mBJ gives monoclinic C₄H₇I₂NS₂ (Cc) (at 5 GPa) a computed minimum direct band gap of 2.724 eV.
vdW-DF2 predicts that monoclinic Mg₂Y₂Rh₄SnSi₃ (C2/m) (P-1 order with 46% unlike pairs) (remark: doubtful: it includes the strain energy of another functional's geometry) has an E_f of -0.64 eV atom⁻¹.
OFR2 predicts that hexagonal Ni₃In₂Bi (P6/mmm) has an electronic DOS in a window of about ±0.2 eV centered on the Fermi energy of 0.707 states/eV per atom.
r2SCAN+D3(BJ) gives triclinic AgSb₂F₁₂ (P1̄) (-0.8% biaxial strain in the (001) plane) (remark: doubtful: the average over energy may be far from the value at the Fermi level itself, and can even change the other way) an electronic DOS in a window of about ±0.4 eV centered on the Fermi energy of 0.210 states/eV per atom.
GGA-PBEsol gives triclinic Mg₃HgZn₂S₆ (P1) (Cm order with 33% unlike pairs) a lattice parameter a of 3.950 Å, a b of 7.604 Å, a length of lattice vector c of 9.352 Å, a density ρ of 3.782 g cm⁻³ and a ⟨dNN⟩ of 2.380 Å.
HSE gives triclinic Ag₂CdSnSTe₃ (P1) a mean atomic volume of 31.6 Å^3/atom.
DFT-LDA predicts that rhombohedral CsSbTe₂ (R3m) (+1.2% shear strain between [0001] and [11-20]) has an elastic strain energy of 0.360 meV per atom and a tangential stress of 0.257 GPa.
PBEsol+SOC predicts that tetragonal PuO₂ (I4₁/amd) (remark: doubtful) has a computed E_gap of 0.00 eV. When PuO2 (Fm-3m) is measured, the band gap is 2.8 eV (film, 295 K, optical absorption).
r²SCAN predicts that monoclinic InAl₃As₂P₂ (Pm) has a density ρ of 3.700 g cm⁻³, a ⟨dNN⟩ of 2.409 Å, a lattice parameter a of 5.677 Å, a b of 4.015 Å, a length of lattice vector c of 8.023 Å and a conventional unit-cell parameter β of 90.11 deg.
GGA-PBEsol predicts that Mg2OsGa3 (R-3m) has a bulk modulus B0 of 111 GPa.
MACE-MPA-0 (machine-learned potential) gives Sn7Si2C3 (Cm) (remark: without LO-TO splitting) a highest optical phonon frequency at Γ of 485 cm-1.
r²SCAN predicts that Sn3Si13 (R3m) has a computed E_gap of 0.16 eV.
AM05 gives orthorhombic Pt₃FeNi₄ (Pmm2) an electronic DOS in a window of about ±0.2 eV centered on the Fermi energy of 1.383 states/eV per atom, a spin polarization near EF of -58.71 % and a largest local spin magnetic moment μ_spin of 2.853 Bohr magnetons.
GGA-PBEsol gives CaSc2O4 (Pnma) (+1.5% uniaxial strain along [010]) a conduction-band effective mass of 0.97 m₀.
HSE predicts that orthorhombic Gd₉ZnGa₂ (Cmmm) has an electronic DOS in a window of about ±0.4 eV centered on the Fermi energy of 0.659 states/eV per atom, a spin polarization near EF of 22.73 % and a largest local spin magnetic moment μ_spin of 8.060 Bohr magnetons.
DFT-LDA predicts that cubic Cu₃As (Pm3̄m) (remark: doubtful: the cell is unstable against strain in DFT) has an elastic stiffness c11 of 176.2 GPa, an elastic stiffness c12 of 7.33 GPa and an elastic stiffness c44 of -6.98 GPa.